Calculated properties

1. AuCuSc$_2$O$_4$ [P-6m2], pressurized to 4 GPa: DFT (PBEsol) (remark: without LO-TO splitting) ω$_{max}$(Γ) 744 cm-1
2. Sc$_2$GaN$_3$ [P2/m]: DFT (PBEsol) (remark: without LO-TO splitting) ω$_{max}$(Γ) 684 cm-1
3. LaPtGe2Sn [I4mm]: PET-OMat-S (machine-learned potential) (remark: without LO-TO splitting) ω$_{max}$(Γ) 207 cm-1
4. wurtzite ZnSe, pressurized to 2 GPa: DFT (PBEsol) (remark: without LO-TO splitting) ω$_{max}$(Γ) 225 cm-1; vs observed: ZnSe (zincblende, F-43m) at ambient pressure: highest zone-centre phonon 207 cm⁻¹ (Raman scattering)
5. Co2HfGa [P4/mmm]: DFT (PBEsol) (remark: without LO-TO splitting) ω$_{max}$(Γ) 238 cm-1
6. SrLaPSe [R3m], ε$_{biax}$ = -0.8% in the (0001) plane: DFT (PBEsol) (remark: without LO-TO splitting) ω$_{max}$(Γ) 245 cm-1
7. Sc$_4$SbGaN$_2$ [P-6m2]: PET-OMat-S (machine-learned potential) (remark: without LO-TO splitting) ω$_{max}$(Γ) 450 cm-1
8. RbKHgO$_2$ [I4mm]: r2SCAN meta-GGA (remark: without LO-TO splitting) ω$_{max}$(Γ) 621 cm-1
9. Ga$_3$BP$_3$Sb [Amm2]: HSE06 hybrid DFT (remark: without LO-TO splitting) ω$_{max}$(Γ) 626 cm-1
10. Pt$_2$CuAl [I4/mmm]: DFT-LDA (remark: without LO-TO splitting) ω$_{max}$(Γ) 297 cm-1
11. Ta$_7$Mo [Cmmm], ε$_{biax}$ = -1.6% in the (010) plane: PET-OMat-S (machine-learned potential) (remark: without LO-TO splitting) ω$_{max}$(Γ) 193 cm-1
12. MgZnSSe [R3m], at 0.5 GPa: r2SCAN meta-GGA (remark: without LO-TO splitting) ω$_{max}$(Γ) 391 cm-1
13. Sr$_2$LaAl$_9$ [R-3m]: PET-OMat-S (machine-learned potential) (remark: without LO-TO splitting) ω$_{max}$(Γ) 349 cm-1
14. ordered InSb$_{0.75}$P$_{0.25}$ [Cm], uniaxial strain ε = +2% along [001]: SevenNet-l3i5 (machine-learned potential) (remark: without LO-TO splitting) ω$_{max}$(Γ) 281 cm-1
15. ordered Cs$_{0.5}$Rb$_{0.5}$CaBi [P4mm]: r2SCAN meta-GGA (remark: without LO-TO splitting) ω$_{max}$(Γ) 185 cm-1
16. Cs$_2$Bi$_2$O$_5$ [P1], uniaxial strain ε = -2.25% along [100]: r2SCAN meta-GGA (remark: doubtful: this method may have relaxed the cell to another structure than the given one; without LO-TO splitting) ω$_{max}$(Γ) 612 cm-1
17. Au$_3$Cu [Pm-3m], under biaxial strain of +2% in the (110) plane, other dimensions fixed: DFT (PBEsol) (remark: without LO-TO splitting) ω$_{max}$(Γ) 153 cm-1
18. MnRh [Pm-3m], ε$_{biax}$ = +1.6% in the (110) plane: HSE06 hybrid DFT (remark: without LO-TO splitting) ω$_{max}$(Γ) 218 cm-1
19. MoNi [P4/mmm], constrained to the MoIr lattice: DFT (PBEsol) (remark: without LO-TO splitting) ω$_{max}$(Γ) 152 cm-1
20. GeS$_2$ [I-42d], ε$_{biax}$ = -1.2% in the (110) plane: MACE-MPA-0 (machine-learned potential) (remark: without LO-TO splitting) ω$_{max}$(Γ) 355 cm-1
21. VW [Fd-3m], +1.5% biaxial strain in the (111) plane, other dimensions held: r2SCAN meta-GGA (remark: without LO-TO splitting) ω$_{max}$(Γ) 280 cm-1
22. YMgGa [P6$_3$mc], pressurized to 4 GPa: HSE06 hybrid DFT (remark: without LO-TO splitting) ω$_{max}$(Γ) 318 cm-1
23. ordered InP$_{0.2}$As$_{0.6}$Sb$_{0.2}$ [R3m]: r2SCAN meta-GGA (remark: without LO-TO splitting) ω$_{max}$(Γ) 309 cm-1
24. MgMnCo$_2$ [P4/mmm]: HSE03 (remark: doubtful: it relaxed to a cell whose proportions differ from the given one's by over 8%; without LO-TO splitting) ω$_{max}$(Γ) 246 cm-1